crystal & space group & system & functional & remark & result & measured \\
\hline
HfWTi₂O₈ & Cm, no. 8 & uniaxial strain ε = +4.5% along [010] & DFT-PBEsol & - & electronic DOS in a window of about ±0.4 eV centered on the Fermi energy 0.311 states/eV per atom; energy difference ΔE with respect to the unstrained lattice 22.73 meV/atom; uniaxial stress (+ tensile, − compressive) 12.86 GPa & - \\
Hf3TaTi4Si8 & Pm & - & r²SCAN+SOC & doubtful: the average over energy may be far from the value at the Fermi level itself, and can even change the other way & electronic DOS in a window of about ±0.4 eV centered on the Fermi energy 0.333 states/eV per atom & - \\
HfZrTi₂Mo₂N₆ & Pm, no. 6 & - & DFT-r2SCAN & - & electronic DOS in a window of about ±0.4 eV centered on the Fermi energy 0.300 states/eV per atom & - \\
Hf₂ZrNbO₈ & P4̄m2, no. 115 & at 1.5 GPa & DFT-PBE & doubtful & electronic DOS in a window of about ±0.4 eV centered on the Fermi energy 0.262 states/eV per atom & - \\
Sr₅Al₉ & R3̄m, no. 166 & (0001) plane strained biaxially by -2% & DFT-PBE & - & electronic DOS in a window of about ±0.4 eV centered on the Fermi energy 0.466 states/eV per atom; energy difference ΔE with respect to the unstrained lattice 7.061 meV/atom; mean in-plane stress σ∥ (positive = tensile) -2.178 GPa & - \\
TaNbC₂ & C2/m, no. 12 & - & DFT-PBEsol & - & electronic DOS in a window of about ±0.4 eV centered on the Fermi energy 0.338 states/eV per atom & - \\
CsCd₁₃ & Fm3̄c, no. 226 & - & revPBE+D3 & doubtful & electronic DOS in a window of about ±0.4 eV centered on the Fermi energy 0.272 states/eV per atom & - \\
HfNb₇C₂N₆ & Pmm2, no. 25 & (100) plane strained biaxially by -3.6% & DFT-r2SCAN & - & electronic DOS in a window of about ±0.4 eV centered on the Fermi energy 0.398 states/eV per atom; energy difference ΔE with respect to the unstrained lattice 74.91 meV/atom; mean in-plane stress σ∥ (positive = tensile) -32.16 GPa & - \\
Te₂SeO₉ & P3̄m1, no. 164 & at 16 GPa & SCAN & doubtful & electronic DOS in a window of about ±0.4 eV centered on the Fermi energy 0.200 states/eV per atom & - \\
TiTa2NbAl12 & Pmmm & +6.75% shear strain between [010] and [001] & DFT-PBE & - & electronic DOS in a window of about ±0.4 eV centered on the Fermi energy 0.254 states/eV per atom; energy difference ΔE with respect to the unstrained lattice 23.43 meV/atom; shear component of the stress tensor 6.947 GPa & - \\
MgCo₆Ge₆ & P6/mmm, no. 191 & (101̄0) plane strained biaxially by +1% & DFT-r2SCAN & - & electronic DOS in a window of about ±0.4 eV centered on the Fermi energy 0.469 states/eV per atom; energy difference ΔE with respect to the unstrained lattice 2.963 meV/atom; mean in-plane stress σ∥ (positive = tensile) 3.857 GPa & - \\
GeSi7C7Sn & P3m1 & - & DFT-PBE & - & electronic DOS in a window of about ±0.4 eV centered on the Fermi energy 0.137 states/eV per atom & - \\
W₃MoTe₈ & Pm, no. 6 & +2.25% strain along [001], no Poisson relaxation & DFT-PBE & - & electronic DOS in a window of about ±0.4 eV centered on the Fermi energy 0.297 states/eV per atom & - \\
ZrMoO₄ & P2₁, no. 4 & uniaxial strain ε = +4.5% along [001] & r²SCAN+rVV10 & - & electronic DOS in a window of about ±0.4 eV centered on the Fermi energy 0.314 states/eV per atom & - \\
Ta2Si4C5 & R-3m & - & DFT-PBEsol & - & electronic DOS in a window of about ±0.4 eV centered on the Fermi energy 0.179 states/eV per atom & - \\
MnNi & Amm2, no. 38 & uniaxial strain ε = +2% along [010] & DFT-r2SCAN & doubtful: the average over energy may be far from the value at the Fermi level itself, and can even change the other way & electronic DOS in a window of about ±0.4 eV centered on the Fermi energy 0.815 states/eV per atom & - \\
Ge4Si5C5 & Cm & -3.6% uniaxial strain along [100] & TPSS & - & electronic DOS in a window of about ±0.4 eV centered on the Fermi energy 0.097 states/eV per atom & - \\
CrAu₄ & I4/m, no. 87 & FM & DFT-PBEsol & - & electronic DOS in a window of about ±0.4 eV centered on the Fermi energy 0.553 states/eV per atom; spin polarisation in the vicinity of the Fermi level 38.89 %; max. atomic spin moment ms 3.543 μ_B & CrAu4 (Au4X structure, I4/m): ordered moment 3.2 μB (for Cr, literature magnetic measurement) \\
pyrite-type platinum dibismuthide & Pa3̄, no. 205 & - & rSCAN & - & electronic DOS in a window of about ±0.4 eV centered on the Fermi energy 0.361 states/eV per atom & - \\
hP12-WB2 & P63/mmc & - & TPSS & - & electronic DOS in a window of about ±0.4 eV centered on the Fermi energy 0.276 states/eV per atom & - \\
L10 NiPt & P4/mmm & no spin & DFT-PBEsol & doubtful & electronic DOS in a window of about ±0.4 eV centered on the Fermi energy 1.725 states/eV per atom & - \\
NbMoAl10 & R-3 & -3% uniaxial strain along [0001] & PW91 & - & electronic DOS in a window of about ±0.4 eV centered on the Fermi energy 0.204 states/eV per atom & - \\
Mo3ReS8 & P-6m2 & at 1.5 GPa & PBE+D3(BJ) & - & electronic DOS in a window of about ±0.4 eV centered on the Fermi energy 0.252 states/eV per atom & - \\
4H(b)-tantalum(IV) selenide & - & (0001) plane strained biaxially by -2.4% & DFT-PBE & - & electronic DOS in a window of about ±0.4 eV centered on the Fermi energy 0.500 states/eV per atom & - \\